Calculated properties

DFT-r2SCAN gives Cu2Mo4O13 (P-1, No. 2) a shear modulus μ of 29 GPa and a Young's modulus of 75 GPa.
RPBE predicts that Mg2Cr8Pd9Pt4Cu (001) (P4/mmm, No. 123) has an E_ads(O) from RPBE of 0.15 eV, a RPBE-calculated adsorption energy E_ads for CO of -1.18 eV and an E_ads(O) − E_ads(CO) (RPBE) of 1.33 eV.
DFT-r2SCAN gives Zr16AsO31 (P1) a density of 5.73 g/cc, an energy relative to the most stable decomposition products of 112 meV per atom and a crystal binding energy relative to isolated atoms of 7.33 eV atom⁻¹.
DFT-r2SCAN gives Tb2CdTe4 (100) (Fd-3m, No. 227) a specific surface energy of 0.43 J/m2.
r2SCAN+rVV10 gives In2Se5 (P2_12_12_1, No. 19) a density of 5.20 g/cc, an energy relative to the most stable decomposition products of 31 meV per atom and a crystal binding energy relative to isolated atoms of 3.14 eV atom⁻¹.
DFT-r2SCAN predicts that V18Si18As17Te (Cmm2, No. 35) has a formation energy per atom of -0.44 eV atom⁻¹.
r2SCAN+rVV10 gives Ba3VSe5 (P-3c1) a computed band gap of 0.00 eV.
the study of adsorption in HSE06 (starting from r2SCAN+rVV10's structures) gives RbFeSe2 (010) (C2/c, No. 15) (slab: large) a hybrid-DFT (HSE06) adsorption energy for *H of 0.34 eV.
DFT-r2SCAN gives K3IrO5 (Immm, No. 71) (remark: the magnetic order is undecided) a net magnetic moment μ of 0.22 μB per atom.
r2SCAN+rVV10 predicts that HgGeTe (P3m1, No. 156) has a density of 8.19 g/cc, an energy relative to the most stable decomposition products of 133 meV per atom, a crystal binding energy relative to isolated atoms of 2.40 eV atom⁻¹ and a total DOS at the Fermi energy of 0.21 per eV per atom.
DFT-r2SCAN predicts that ZrCu4Ag (F-43m, No. 216) has a shear modulus μ of 69 GPa and a Young's modulus of 180 GPa.
r2SCAN+rVV10 predicts that Sn2GeS3 (Pmn2_1, No. 31) has a net magnetic moment μ of 0.00 μB per atom.
DFT-r2SCAN gives La2CeYTi2O10 (Pm) a Young's modulus of 146 GPa.
DFT-r2SCAN gives LiHf2N3 (0001) (P-3m1, No. 164) a specific surface energy of 0.83 J/m2.
DFT-r2SCAN gives PaPt2In (Pnma, No. 62) a density of 14.70 g/cc, an energy relative to the most stable decomposition products of 173 meV per atom, a crystal binding energy relative to isolated atoms of 5.80 eV atom⁻¹ and a total DOS at the Fermi energy of 0.77 per eV per atom.
r2SCAN+rVV10 predicts that CsSe4S5 (P-1, No. 2) has a formation energy per atom of -0.20 eV atom⁻¹.
DFT-HSE06 predicts that kesterite Ag2ZnSiS4 has a computed band gap of 2.88 eV. Experiment gives Ag2ZnSiS4 (Pc) an optical gap of 3.28 eV (at an unstated temperature, by diffuse reflectance spectroscopy).
derived from HSE06, and from the study of a defect (r2SCAN, against HSE06's band edges) predicts that a H interstitial (H_{i}) in Ca2Sc2O5 (Pnma, No. 62) has an energy of formation of singly positively charged hydrogen with the Fermi energy at the hydrogen donor level of 1.54 eV.
DFT-r2SCAN predicts that Ba13Ta16O48 (Fm-3m, No. 225) (species: H2 O2) has a −ΔE_rxn for H2 uptake of 0.52 eV per molecule, a first-step gravimetric H2 capacity of 0.07 %, a −ΔE_rxn for O2 uptake of 9.13 eV per molecule and a first-step gravimetric O2 capacity of 1.2 %.
DFT-r2SCAN gives rock-salt ThC (Fm-3m) a mean atomic volume of 19.3 Å3/atom.
DFT-r2SCAN predicts that Ti2Fe4BeAl (111) (P4/mmm, No. 123) has an E_vac − E_F of 3.74 eV.
DFT-HSE06 gives In4Al2Si3O11 (P2_12_12, No. 18) a computed minimum direct band gap of 1.97 eV, a computed band-gap energy (incl. SOC) of 1.93 eV, a density of 3.80 g/cc and an energy relative to the most stable decomposition products of 137 meV per atom.
r2SCAN+rVV10 gives NbSnB (Cmcm) a density of 7.72 g/cc, an energy relative to the most stable decomposition products of 207 meV per atom, a crystal binding energy relative to isolated atoms of 5.88 eV atom⁻¹ and a total DOS at the Fermi energy of 0.45 per eV per atom.
r2SCAN+rVV10 predicts that BaTeSe3 (Pnma, No. 62) has a mean atomic volume of 29.9 Å3/atom.